Calculated properties

When CuHg2AlS4 (#121) is calculated with r2SCAN meta-GGA, the ΔHf is -0.6 eV per atom.
When TaRhGa (#189) is calculated with r2SCAN meta-GGA, the ΔHf is -0.6 eV per atom.
We ran r²SCAN+rVV10 on Sc2MgO (R-3m) and found that its ΔHf is -1.6 eV per atom.
When Sb2SiO5 (#15) is calculated with HSE06 hybrid DFT, the ΔHf is -1.8 eV per atom.
When CaNiIn2 (Cmcm) is calculated with r2SCAN meta-GGA, the ΔHf is -0.4 eV per atom.
We ran r²SCAN+rVV10 on Pt2Bi3Sb (#6) and found that its ΔHf is -0.3 eV per atom.
When MnGaAl3 (Imma) is calculated with r2SCAN meta-GGA, the ΔHf is -0.1 eV per atom.
When Ba3In2O5Te (#51) (no spin) is calculated with r2SCAN meta-GGA, the ΔHf is -2.3 eV per atom.
When Ca3Ag2Sn3 (Cmcm) is calculated with r2SCAN meta-GGA, the ΔHf is -0.6 eV per atom.
In the lab, CH4ON2 (P-421m) shows a formation enthalpy of -333.4 kJ/mol, or -0.4319 eV/atom (298.15 K, oxygen-bomb combustion calorimetry). We ran r²SCAN+rVV10 on urea (CH4ON2) (P-421m) and found that its ΔHf is -0.6 eV per atom.
We ran HSE06 hybrid DFT on Mg3Ga2S6 (#146) and found that its ΔHf is -1.2 eV per atom.
When K2Pb2O3 (#199) is calculated with r²SCAN+rVV10, the ΔHf is -1.4 eV per atom.
When Ho3Pt4Al7 (C2/m) is calculated with r2SCAN meta-GGA, the ΔHf is -1.1 eV per atom.
We ran r2SCAN meta-GGA on Pd5GeSb (#185) and found that its ΔHf is -0.4 eV per atom.
We ran r2SCAN meta-GGA on Y4NiS3 (#13) and found that its ΔHf is -1.8 eV per atom.
We ran r2SCAN meta-GGA on YHfPt6 (P4/mmm) and found that its ΔHf is -1.1 eV per atom.
We ran r2SCAN meta-GGA on VBO4 (#4) (no spin) and found that its ΔHf is -2.5 eV per atom.
When Zr3SnC (#63) is calculated with r2SCAN meta-GGA, the ΔHf is -0.8 eV per atom.
When Lu2ZrO5 (#15) is calculated with r2SCAN meta-GGA, the ΔHf is -3.8 eV per atom.
When LiGdTe2 (R-3m) is calculated with r2SCAN meta-GGA, the ΔHf is -1.5 eV per atom.
When Si2Te (#63) is calculated with vdW-DF-cx, the ΔHf is 0.0 eV per atom.
We ran r2SCAN meta-GGA on Mn2Co5SiB2 (#127) and found that its ΔHf is -0.3 eV per atom.
When BaHg (#221) is calculated with r2SCAN meta-GGA, the ΔHf is -0.6 eV per atom.
When Sr3Zn8 (Immm) is calculated with r2SCAN meta-GGA, the ΔHf is -0.2 eV per atom.
We ran r2SCAN meta-GGA on MgCd2Se3 (#44) and found that its ΔHf is -1.0 eV per atom.
When YSc(BO3)2 (#148) is calculated with r²SCAN+rVV10, the ΔHf is -3.4 eV per atom.
We ran r2SCAN meta-GGA on YCu2Sn2 (#129) and found that its ΔHf is -0.4 eV per atom.
We ran r2SCAN meta-GGA on SrMg5O6 (#12) and found that its ΔHf is -2.8 eV per atom.
When CaHoFe2O6 (Pmn21) is calculated with r2SCAN meta-GGA, the ΔHf is -2.6 eV per atom.
When Bi3Te4 (#166) is calculated with r²SCAN+rVV10, the ΔHf is -0.2 eV per atom.
As measured, W18O49 (P2/m) has a formation enthalpy of -2.13 eV/atom (monoclinic). We ran r2SCAN meta-GGA on monoclinic W18O49 and found that its ΔHf is -2.3 eV per atom.
We ran r²SCAN+U on NiGeO3 (#148) and found that its ΔHf is -1.7 eV per atom.